Computed values

## YScInN3 in Imm2
PET-OMat-S (machine-learned potential) results
volume: 13.1 Å³/atom

## CaTiO2F2 in R3m
SevenNet-0 (machine-learned potential) results
volume: 11.5 Å³/atom

## Sr2PdO3 in Immm, +3.6% biaxial strain in the (001) plane
PET-OMat-S (machine-learned potential) results
energy relative to the unstrained cell: 23.06 meV/atom
mean in-plane stress, positive in tension: 6.041 GPa

## cubic calcium stannate
rigid-ion Morse (force field) results
volume: 12.9 Å³/atom
observed: volume = 12.28 Å³/atom (diffraction)